First-principles data

Within G₀W₀@r2SCAN, As2Ba2Ge (P2_1/c) is found to have a calculated QP gap at the G0W0 level of 1.08 eV.
Experiment gives BaSe3 (P-421m) a band gap of 1.6 eV (powder, optical absorption edge). BaSe3 (P-421m) was studied in G₀W₀@r2SCAN, where its calculated QP gap at the G0W0 level equals 2.28 eV.
Ca3Se4Sn (P4/mmm) was studied in G₀W₀@r2SCAN, where its calculated QP gap at the G0W0 level equals 0.92 eV.
Experiment gives Ba2BiNbO6 (double perovskite, R-3) a band gap of 2.8 eV (film, 300 K, UV-vis-NIR absorption). Ba2BiNbO6 (R-3) was studied in G₀W₀@r2SCAN, where its calculated QP gap at the G0W0 level equals 3.39 eV.
Within G₀W₀@r2SCAN, TlLaTe4 (P4/nbm) is found to have a calculated QP gap at the G0W0 level of 0.87 eV.
Within G₀W₀@r2SCAN, GeSc2Te4 (C2/m) is found to have a calculated QP gap at the G0W0 level of 0.87 eV.
Al2Mg2S5 (P-3m1) was studied in G₀W₀@r2SCAN, where its calculated QP gap at the G0W0 level equals 3.84 eV.
Ga4GeSb2Te (I-42m) was studied in G₀W₀@r2SCAN, where its calculated QP gap at the G0W0 level equals 0.91 eV.
zircon-type dysprosium arsenate was studied in G₀W₀@r2SCAN (remark: 4f levels left out), where its calculated QP gap at the G0W0 level equals 7.18 eV.
In experiments on CdGeS4Sr (Ama2), the band gap is 2.6 eV (orthorhombic). CdGeS4Sr (Ama2) was studied in G₀W₀@r2SCAN, where its calculated QP gap at the G0W0 level equals 3.94 eV.
SeTe2Zn3 (Cc) was studied in G₀W₀@r2SCAN, where its calculated QP gap at the G0W0 level equals 2.48 eV.
lithium hexafluoroarsenate (LiAsF6) (R-3) was studied in G₀W₀@r2SCAN, where its calculated QP gap at the G0W0 level equals 11.46 eV.
Within G₀W₀@r2SCAN, rubidium tetraperoxomolybdate(VI) (Rb2Mo(O2)4) (P2_1/c) is found to have a calculated QP gap at the G0W0 level of 4.52 eV.
Within G₀W₀@r2SCAN, MgBe2Se3 (Cc) is found to have a calculated QP gap at the G0W0 level of 4.39 eV.
Within G₀W₀@r2SCAN, Zn3AuGaS5 (P1) is found to have a calculated QP gap at the G0W0 level of 2.64 eV.
Lu2Ge2O7 (C2/m) was studied in G₀W₀@r2SCAN, where its calculated QP gap at the G0W0 level equals 6.62 eV.
Experimentally, Bi4Si3O12 (I-43d) has an optical gap of 4.35 eV (single crystal, transmission cut-off wavelength). eulytine (bismuth orthosilicate) was studied in G₀W₀@r2SCAN, where its calculated QP gap at the G0W0 level equals 6.16 eV.
As measured, TlCl (CsCl structure, Pm-3m) has a band gap of 3.25 eV (4.2 K, indirect, X6+ to R6-). TlCl (Cmcm) was studied in G₀W₀@r2SCAN, where its calculated QP gap at the G0W0 level equals 4.08 eV.
In experiments on BaSnO3 (Pm-3m), the band gap is 3.2 eV (perovskite). cubic perovskite barium stannate was studied in G₀W₀@r2SCAN, where its calculated QP gap at the G0W0 level equals 3.08 eV.
Within G₀W₀@r2SCAN, Be2SnSiP4 (I-4) is found to have a calculated QP gap at the G0W0 level of 1.87 eV.
Within G₀W₀@r2SCAN, InLuO3 (P6_3cm) is found to have a calculated QP gap at the G0W0 level of 3.79 eV.
When SrSnO3 (Pnma) is measured, the optical gap is 3.88 eV (298 K, direct allowed, undoped sample, UV-visible absorption). Within G₀W₀@r2SCAN, orthorhombic strontium stannate (Pnma) is found to have a calculated QP gap at the G0W0 level of 4.20 eV.
Within G₀W₀@r2SCAN, Cd4TeS3 (R3m) is found to have a calculated QP gap at the G0W0 level of 0.94 eV.
ErF6Ga (Fm-3m) was studied in G₀W₀@r2SCAN (remark: 4f levels left out), where its calculated QP gap at the G0W0 level equals 11.59 eV.